Simulation summary

r2SCAN predicts that cubic Y3NiAl4 [#229] (remark: doubtful: the cell and its end members may not have kept one structure) has an energy of mixing from YAl and NiAl in the Pm-3m structure of 334.7 meV/atom.
PBEsol gives monoclinic ZnBiS2I [#12] (remark: doubtful) a hole mass (harmonic mean over directions) of 0.675 m_e.
PBEsol+D3(BJ) gives tetragonal SrLa2Hg3 [#123] a density of states within about 0.2 eV of the Fermi level of 0.965 states/eV per atom.
PBEsol predicts that orthorhombic Cu2SnO3 [#44] has a density of states within about 0.2 eV of the Fermi level of 0.235 states/eV per atom.
B1WC gives trigonal GaAl2N3 [#164] ([11-20] axis strained by +2%, remaining dimensions unchanged) a calculated smallest direct gap of 5.240 eV. Experimentally, GaAl2N3 (alloy, P63mc) has a band gap of 4.87 eV (film, optical transmittance and reflectance).
LDA gives tetragonal TaAgZn2 [#99] a density of states within about 0.2 eV of the Fermi level of 0.319 states/eV per atom and a mean Fermi velocity of 6.942 10⁵ m/s.
HSE06 predicts that rhombohedral Ba6MgZnS8 [#155] has a calculated smallest direct gap of 3.044 eV.
PBEsol gives orthorhombic FeBi2 [#58] (remark: doubtful: it relaxed to a cell whose proportions differ from the given one's by over 8%) an energy of formation of 0.2 eV/atom.
PBEsol predicts that orthorhombic ScGaN2 [#26] has a density of 4.684 g/cm³, a mean distance to the nearest neighbour of 1.978 Å, a lattice constant a of 3.351 Å, a lattice constant b of 5.921 Å and a lattice constant c of 5.100 Å.
r2SCAN predicts that Ca2PtAu [Fm-3m] has a bulk modulus of 66 GPa.
PET-OMAD-S (machine-learned potential) predicts that trigonal NbTaSi2C4 [#156] (under uniaxial strain of -1.6% in the [11-20] direction) has a lowest optical phonon at the zone centre (negative if imaginary) of 67.69 cm⁻¹.
PBEsol predicts that trigonal Rh2In3 [#164] (under uniaxial strain of -1.6% in the [0001] direction) (remark: without LO-TO splitting) has a top optical phonon of 217 cm-1.
HSE06 predicts that Au3Pd2 [Immm] (remark: without LO-TO splitting) has a top optical phonon of 171 cm-1.
r2SCAN predicts that monoclinic NbV2Ga3 [#12] has a density of states within about 0.2 eV of the Fermi level of 0.606 states/eV per atom.
r2SCAN predicts that cubic Zn6TiO8 [#225] (under uniaxial strain of -1.5% in the [111] direction) has an energy relative to the unstrained cell of 1.466 meV/atom and a uniaxial stress, positive in tension of -3.021 GPa.
PBEsol predicts that trigonal NaLiMgTe2 [#156] has a volume of 27 Å³/atom.
PBEsol predicts that orthorhombic BaLa [#65] (remark: without LO-TO splitting) has a top optical phonon of 82 cm-1.
PBEsol gives Ti4Pt4Ge3Si [Amm2] a volume of 17 Å³/atom.
optB88-vdW gives tetragonal LaZr2Ir2 [#139] (2 GPa) a calculated band gap of 0.0 eV.
r2SCAN predicts that tetragonal MgNbPt2 [#123] (remark: doubtful) has a density of states within about 0.2 eV of the Fermi level of 0.389 states/eV per atom and a mean Fermi velocity of 6.056 10⁵ m/s.
MACE-MPA-0 (machine-learned potential) predicts that monoclinic SrNi3ZnAl [#10] (remark: without LO-TO splitting) has a top optical phonon of 280 cm-1.
HSE06+D3(BJ) gives monoclinic ZrMoS4 [#8] a density of states within about 0.2 eV of the Fermi level of 0.168 states/eV per atom, a shear modulus (Hill average) of 33.94 GPa, a Young's modulus (Hill average) of 85.05 GPa and a Poisson's ratio (Hill average) of 0.253.
r2SCAN gives trigonal AgAlS2 [#156] (-1.5% (0001) biaxial strain) a lattice constant a of 3.464 Å, a lattice constant c of 6.906 Å, a density of 4.603 g/cm³, a mean distance to the nearest neighbour of 2.398 Å, a shortest distance from Ag to its first shell of neighbours of 2.423 Å and a longest distance from Ag to its first shell of neighbours of 2.706 Å. Experimentally, unstrained AgAlS2 (chalcopyrite, I-42d) has a density of 3.94 g/cm³. Experimentally, unstrained AgAlS2 (P3m1) has a = 3.5, c = 6.84 Å (diffraction).
PBEsol gives antiperovskite Sr3SnO a volume of 27 Å³/atom.
PBEsol predicts that orthorhombic RbNaMgZnAs2 [#25] has an energy of mixing from RbNaMg2As2 and RbNaZn2As2 in the P4mm structure of -6.148 meV/atom.
r2SCAN predicts that Zr4TiZn [P4/mmm] has a resistivity times mean free path, ρλ (along c) of 23.77 10⁻¹⁶ Ω m².
OFR2 predicts that spinel Zn2SnO4 has a volume of 12 Å³/atom.
PET-MAD-S 1.6 (machine-learned potential) gives orthorhombic SrO2 [#33] a mean lattice thermal conductivity at 300 K of 4.790 W/(m K) and a mean lattice thermal conductivity at 300 K with a single isotope of each element of 4.799 W/(m K).
GW (G₀W₀@r2SCAN) gives tetragonal KLiHgSe2 [#119] a calculated band gap of 1.6 eV.
PBEsol predicts that tetragonal CaSiN2 [#122] has a long-wavelength refractive index (mean over directions) of 2.251 and a birefringence (extraordinary less ordinary index) of -0.033.
PBEsol predicts that orthorhombic CdMgSTe [#25] (-0.75% (100) biaxial strain) (remark: doubtful) has a static permittivity of 9.
r2SCAN+D3(BJ) predicts that D022 TiAl3 [I4/mmm] has an energy of formation of -0.4 eV/atom. Measurements on it find a formation enthalpy of -34 kcal/mol.